Computed values

GFN1-xTB (tight binding) gives rhombohedral Al3BP4 (space group R3m, no. 160) a V/N of 19 Å^3/atom.

PET-MAD-S 1.6 (machine-learned potential) gives ZnC4H4S4 (space group C2) a V/N of 17 Å^3/atom.

DFT-HSE06 gives orthorhombic TiRuCN (space group Amm2, no. 38) a V/N of 10 Å^3/atom.

PET-OMat-S+D3(BJ) (machine-learned potential) gives monoclinic PtHf2Se3STe2 (space group Cm, no. 8) a V/N of 24 Å^3/atom.

DFT-PBEsol gives tetragonal Sr-Nb-Pt compound SrNb2Pt2 (space group I4/mmm, no. 139) a V/N of 21 Å^3/atom.

DFT-PBEsol predicts that monoclinic Cs2Na3LiF6 (cesium sodium lithium fluoride) (space group C2, no. 5) has a V/N of 16 Å^3/atom.

DFT-r2SCAN predicts that ScCuAg2 (space group P4mm) has a V/N of 17 Å^3/atom.

HSEsol gives tetragonal Ga2Se2Te (space group I41md, no. 109) (under uniaxial strain of -1% in the [001] direction) a V/N of 28 Å^3/atom. In experiments on unstrained Ga2Se2Te (I41md), the volume is 28.26 Å³/atom (diffraction).

PET-OMat-S (machine-learned potential) gives CrB-type YGe (under uniaxial strain of -2.4% in the [100] direction) a V/N of 23 Å^3/atom.

DFT-r2SCAN predicts that trigonal La3As2Sb (space group P-3m1, no. 164) has a V/N of 32 Å^3/atom.

DFT-HSE06 predicts that rhombohedral La2ScInO6 (lanthanum scandium indium oxide) (space group R-3, no. 148) has a V/N of 14 Å^3/atom.

DFT-PBEsol gives L12 Rh3V (under uniaxial strain of -1.5% in the [111] direction) a V/N of 13 Å^3/atom. In the lab, unstrained Rh3V (Pm-3m) shows a volume of 13.55 Å³/atom (diffraction).